{"compound": "cubic perovskite CsHgF3", "space_group": "Pm-3m", "method": "PET-OMat-S (machine-learned potential)", "volume [Å³ per atom]": 20, "expt.": "volume = 19.09 Å³/atom (diffraction)"}
{"compound": "NbTaCN", "space_group": "P3m1", "method": "PET-MAD-S 1.6 (machine-learned potential)", "lowest optical phonon at the zone centre (negative if imaginary) [cm⁻¹]": 122.1}
{"compound": "Ba3Mg2HgB3O9F3", "space_group": "R3", "method": "SevenNet-0 (machine-learned potential)", "remark": "without LO-TO splitting", "highest zone-center phonon [cm⁻¹]": 1266}
{"compound": "ordered In1.5Al0.5O3", "space_group": "R3", "system": "+2.4% biaxial strain in (10-10), no Poisson relaxation", "method": "PBE0@PBE", "calculated band gap [eV]": 3.4}
{"compound": "BiSbNb2Cl16", "space_group": "C2", "system": "+2% uniaxial strain along [010]", "method": "PBE+D3(BJ)", "lattice constant a [Å]": 12.37, "lattice constant b [Å]": 15.34, "lattice constant c [Å]": 7.329, "density [g/cm³]": 3.116, "mean distance to the nearest neighbour [Å]": 2.385, "shortest distance from Sb to its first shell of neighbours [Å]": 2.378}
{"compound": "Co3PtNi4Si4", "space_group": "Pm", "method": "SevenNet-0 (machine-learned potential)", "remark": "without LO-TO splitting", "highest zone-center phonon [cm⁻¹]": 374}
{"compound": "NiAsP4", "space_group": "Pna21", "method": "PBE", "volume [Å³ per atom]": 17}
{"compound": "CsCoGeO4", "space_group": "Pna21", "method": "r2SCAN", "largest spin moment on one atom [μB]": 2.980}